First-principles data

At the DFT-PBEsol level, Sc2SbAs in R-3m shows a min. optical phonon freq. at Γ (imag. as negative) of 140.7 cm-1. According to DFT-PBEsol, RbPrSe2 in R-3m (at 1 GPa) has a magnetic moment of 0.50 Bohr magnetons per atom. According to PET-MAD-S 1.6 (machine-learned potential), Ta5Ga6 in Cmmm (remark: without LO-TO splitting) has a highest phonon wavenumber at q = 0 (without LO–TO splitting) of 279 cm-1. According to DFT-r2SCAN, Ti2Sn in P6_3/mmc (-3% uniaxial strain along [11-20]) has an atomic volume of 17.9 Å³/atom. Measurements on unstrained Ti2Sn (P63/mmc) find a volume of 17.81 Å³/atom (diffraction). According to GLLB-SC, Cs4Au2AsP in Amm2 (-1.6% uniaxial strain along [100]) (remark: doubtful) has an electron effective mass of 0.47 mₑ. According to vdW-DF2, Ag3CuBr8 in R-3m has an atomic volume of 28.3 Å³/atom. According to DFT-HSE06, InSbS2 in R3m has an electron effective mass of 0.29 mₑ. According to r2SCAN+rVV10, LaH2Br in R-3m has a calculated lowest direct band-gap energy E_dir of 3.155 eV. At the DFT-r2SCAN level, Pd2PtAl2 in C2 shows an atomic volume of 15.2 Å³/atom. At the PBE0@PBE level, Ta2MoO8 in Cmm2 (+2.4% biaxial strain in the (100) plane, other dimensions held) shows a calculated bandgap of 3.53 eV. According to DFT-PBEsol, perovskite thallium manganese fluoride (-2% uniaxial strain along [001]) (remark: doubtful) has a hole effective mass mh* harmonically averaged over directions of 2.752 mₑ. According to DFT (LDA), ZrTiSi2 in Pmm2 (at 3 GPa) has a N(E) within ~0.4 eV of EF of 0.573 states/eV per atom. According to DFT-r2SCAN, Zr2Nb3CrN6 in P3m1 (spins alternating (0001) planes) has a calculated bandgap of 0.00 eV. At the SevenNet-l3i5 (machine-learned potential) level, PbCd2SnSe4 in Pmmm (remark: without LO-TO splitting) shows a highest phonon wavenumber at q = 0 (without LO–TO splitting) of 153 cm-1. According to DFT-HSE06, NaLiV2Se3S in C2/m (+1.5% biaxial strain in the (001) plane) has a calculated bandgap of 0.70 eV. According to DFT-PBEsol, Ta2CrCo in P4/mmm (remark: without LO-TO splitting) has a highest phonon wavenumber at q = 0 (without LO–TO splitting) of 289 cm-1. According to DFT-r2SCAN, Na6CuS4 in P6_3mc has a calculated bandgap of 0.00 eV. At the SCAN level, CaGeS2O8 in R-3m shows a hole effective mass mh* harmonically averaged over directions of 1.365 mₑ. According to PET-MAD-S 1.6 (machine-learned potential), lithium hexafluorostannate in R3 (on the lattice of Li2PbF6) has a bulk modulus of 27 GPa. At the optB88-vdW level, Pb2SnSSe2 in Imm2 shows an atomic volume of 28.1 Å³/atom. At the PET-OMat-S (machine-learned potential) level, VFe2Ni5 in I4/mmm shows an E_f of -0.08 eV per atom. At the DFT-PBEsol level, RhAl7 in P-6m2 (at 10 GPa) shows an atomic volume of 15.0 Å³/atom. According to DFT-HSE06, ZrTa3Si3Ge in Pm has a calculated bandgap of 0.00 eV. According to DFT (LDA), AuRhSe2 in P6_3/mmc has an atomic volume of 21.1 Å³/atom.